Computed values

Task: estimate the rSCAN result for Ta2WCo [Fm-3m].
Answer: calculated band gap 0.00 eV

Q: What does HSE03 give for RhCd2 [P4/mmm]?
A: The volume is 20.9 Å³ per atom.

Q: What does r2SCAN+D3(BJ) give for Sr2Ca2IBr7 [Cm]?
A: The calculated band gap is 4.72 eV.

Task: estimate the PET-MAD-S 1.6 (machine-learned potential) result for RuPtAgAl3 [Amm2].
Answer: bulk modulus 155 GPa

Q: What does HSE12s give for Na3HgF6 [R3] (at 4 gigapascals) (remark: doubtful: a missing or small moment may come from starting with too little spin, or none)?
A: The calculated band gap is 0.00 eV.

Q: What does MACE-MPA-0 (machine-learned potential) give for Sn3Ge8C [P3m1]?
A: The shear modulus (Hill average) is 24.55 GPa, the Young's modulus (Hill average) is 64.34 GPa, the elastic constant C11 is 87.17 GPa, the elastic constant C12 is 39.17 GPa, the elastic constant C13 is 37.03 GPa and the elastic constant C33 is 111.1 GPa.

Q: What does LDA give for CsLiZnS2 [C2/c]?
A: The energy of formation is -1.23 eV per atom.

Task: estimate the GGA-PBEsol result for AlN [P42/mnm] ((110) biaxial strain, ε = +1%).
Answer: lowest optical phonon at the zone centre (negative if imaginary) 145.9 cm⁻¹, mean lattice thermal conductivity at 300 K 202.7 W/(m K), lattice thermal conductivity across the c axis at 300 K 176.0 W/(m K), lattice thermal conductivity along the c axis at 300 K 256.2 W/(m K) and mean lattice thermal conductivity at 300 K with a single isotope of each element 202.9 W/(m K)
Experimentally, unstrained AlN (P63mc) has a thermal conductivity of 170 W/(m K) (manufacturer's data). Experimentally, unstrained AlN (phase not stated) has a thermal conductivity of 254 W/(m K) (ceramic, 293 K, sintered 24 h at 1900 C with Y2O3, grain boundary phase eliminated, 0.04 wt% O, laser flash). Experimentally, unstrained AlN (wurtzite, P63mc) has a thermal conductivity of 2.85 W/(cm K) (300 K, highest measured value).

Task: estimate the SevenNet-l3i5+D3(BJ) (machine-learned potential) result for Ag6N2O6SeS [R3].
Answer: volume 14.5 Å³ per atom

Task: estimate the optB88-vdW result for ordered Mg0.5Hg0.5O [R-3m].
Answer: shear modulus (Hill average) 22.57 GPa, Young's modulus (Hill average) 62.55 GPa, elastic constant C11 129.6 GPa, elastic constant C12 40.92 GPa and elastic constant C13 48.09 GPa

Q: What does rev-vdW-DF2 give for KAu2SbSe4 [I-42m]?
A: The energy of formation is -0.22 eV per atom.

Task: estimate the vdW-DF2 result for GeO2 [I-4].
Answer: calculated smallest direct gap 2.906 eV
Experiment gives GeO2 (rutile, P42/mnm) a band gap of 4.6 eV (single crystal, spectroscopic ellipsometry).

Task: estimate the rMS-RPBEl result for Ba2Sr2Zn [P4/mmm].
Answer: energy of formation -0.02 eV per atom

Q: What does PET-OMAD-S (machine-learned potential) give for CuSn2 [Fm-3m]?
A: The bulk modulus is 72 GPa.

Task: estimate the r2SCAN+SOC result for ZrTiZn2Cu2In2 [P-4m2].
Answer: energy of formation -0.12 eV per atom

Task: estimate the r²SCAN result for ordered InP0.2Sb0.8 [Imm2].
Answer: volume 33.1 Å³ per atom

Q: What does GGA-PBEsol give for CuAgCoBr4 [I-4]?
A: The Poisson's ratio (Hill average) is 0.322, the longitudinal speed of sound in a polycrystal is 2.380 km/s, the transverse speed of sound in a polycrystal is 1.220 km/s and the elastic Debye temperature is 136.8 K.

Task: estimate the DD-r2SCANH result for MgZnCdSSe2 [Cc].
Answer: calculated band gap 3.35 eV

Task: estimate the r²SCAN result for ScZr3 [P-6m2] (on the lattice of YZr3).
Answer: mean distance to the nearest neighbour 3.244 Å and mean distance from the Sc site to its 12 nearest neighbours 3.322 Å

Task: estimate the HSE result for Cs2Al2P2S [C2/m] ((001) biaxial strain, ε = +2%).
Answer: calculated band gap 2.58 eV

Task: estimate the GGA-PBEsol result for wurtzite ZnO.
Answer: volume 11.8 Å³ per atom
When it is measured, the volume is 11.90 Å³/atom (293 K, diffraction).

Task: estimate the HISS result for WRhNi4 [F-43m].
Answer: volume 11.3 Å³ per atom

Task: estimate the PET-OMat-S (machine-learned potential) result for Ti4MoWAl6 [C2/m].
Answer: bulk modulus 132 GPa

Q: What does GGA-PBEsol give for rock-salt PbS ((111) biaxial strain, ε = +2%)?
A: The volume is 26.1 Å³ per atom.
Experimentally, unstrained PbS (Fm-3m) has a volume of 26.06 Å³/atom (250 K, diffraction).

Task: estimate the HSE result for Ni4InSb [C2/m] (on the lattice of Ni4AgSb).
Answer: calculated band gap 0.00 eV

Task: estimate the r²SCAN result for Pb5ZnSe6 [C2/m].
Answer: mean electron mass 0.24 electron masses

Task: estimate the HSE12 result for V2MoO8 [Cmm2] ((001) biaxial strain, ε = +2%).
Answer: calculated smallest direct gap 2.861 eV

Q: What does GGA-PBEsol give for ordered HgS0.8Se0.2 [I4/mmm] (lattice parameters set to Pb5S4Se values)?
A: The calculated band gap is 0.00 eV.

Q: What does GGA-PBEsol give for ordered Sc0.8In0.2N [I4/m]?
A: The elastic Debye temperature is 757.2 K.

Q: What does LDA give for CaBr3 [P-1] (lattice parameters set to SrBr3 values)?
A: The calculated band gap is 1.85 eV.

Task: estimate the SOGGA11 result for SrNb2Si2C [P4/mmm].
Answer: lowest optical phonon at the zone centre (negative if imaginary) 123.2 cm⁻¹

Q: What does r²SCAN give for K5AuBr4 [C2/m] (remark: doubtful)?
A: The mean electron mass is 0.90 electron masses.